DFT results

According to r²SCAN+rVV10, tetragonal Bi1 Sb1 Tl2 [I-42d, No. 122] has a mean atomic volume of 38.4 Å³ per atom.

According to rev-vdW-DF2, trigonal Al2 La1 Pt2 Sc1 [P-3m1, No. 164] has a mean atomic volume of 20.2 Å³ per atom.

At the HSE06 level, orthorhombic Co1 Hf1 Ni1 Zr1 [Amm2, No. 38] (ε_biax = -2% in the (001) plane) shows a mean atomic volume of 15.6 Å³ per atom.

At the HSE06 level, rhombohedral Ca1 Hg4 S3 Te2 [R3m, No. 160] shows a mean atomic volume of 30.7 Å³ per atom.

At the MACE-MPA-0 (machine-learned potential) level, monoclinic Ge6 Hf1 Ta1 Ti1 [P2, No. 3] shows a mean atomic volume of 16.6 Å³ per atom.

At the PET-OMat-S (machine-learned potential) level, YZr3Al8 [P3m1] shows a mean atomic volume of 18.4 Å³ per atom.

At the PBEsol level, Sr2Au3Ge [R-3m] shows a mean atomic volume of 22.0 Å³ per atom.

At the GFN1-xTB (tight binding) level, tetragonal Ag1 Cu2 I4 [P-42m, No. 111] (ε_biax = +2.4% in the (001) plane) shows a mean atomic volume of 33.7 Å³ per atom.

According to PBEsol, CsLiS [P4/nmm] has a mean atomic volume of 25.1 Å³ per atom.

According to PBEsol, BaSe2S [P-421m] (-1% uniaxial strain along [100]) has a mean atomic volume of 26.3 Å³ per atom.

According to r2SCAN, cubic Mg3 N1 Sb1 [Pm-3m, No. 221] (at 4 GPa) has a mean atomic volume of 15.7 Å³ per atom.

According to PBEsol, cubic Ba1 Ga1 Pt4 [F-43m, No. 216] has a mean atomic volume of 18.8 Å³ per atom.

According to r2SCAN, monoclinic Cr1 N3 Y2 [C2/m, No. 12] has a mean atomic volume of 13.0 Å³ per atom.

At the MACE-MPA-0 (machine-learned potential) level, tetragonal Ag1 C1 Mn1 Sc2 [P4/mmm, No. 123] (+1% uniaxial deformation along [001]) shows a mean atomic volume of 15.9 Å³ per atom.

According to PET-OMAD-S (machine-learned potential), β-Y2NCl3 has a mean atomic volume of 22.1 Å³ per atom. Experiment gives it a volume of 21.86 Å³/atom (diffraction).

According to SCAN+rVV10, orthorhombic O8 Sn1 Ti3 [C222, No. 21] has a mean atomic volume of 12.0 Å³ per atom.

According to r2SCAN, tetragonal ordered ZnSe0.25S0.5Te0.25 [I-4, No. 82] has a mean atomic volume of 22.4 Å³ per atom.

According to LAK, trigonal Ge1 Si4 Sn1 [P3m1, No. 156] (at 4 GPa) has a mean atomic volume of 22.4 Å³ per atom.

According to PET-OMAD-S (machine-learned potential), beta-cristobalite SiO2 [I-42d, No. 122] has a mean atomic volume of 15.3 Å³ per atom. When SiO2 (P3221) is measured, the volume is 13.03 Å³/atom (diffraction).

At the r2SCAN level, α-VIr (-1% uniaxial deformation along [100]) shows a mean atomic volume of 13.5 Å³ per atom. As measured, unstrained VIr (Cmmm) has a volume of 13.67 Å³/atom (diffraction).

According to r²SCAN+SOC, rhombohedral Be1 S1 Te3 Zn3 [R3m, No. 160] has a mean atomic volume of 24.8 Å³ per atom.

At the PBEsol level, Ag6AsPS8 [Pm] (-2.4% uniaxial strain along [100]) shows a mean atomic volume of 20.9 Å³ per atom.

According to PBEsol, SrOs2O6 [P-31m] has a mean atomic volume of 13.8 Å³ per atom.

According to PBEsol, In3Ga2Al2P7 [R3m] has a mean atomic volume of 22.4 Å³ per atom.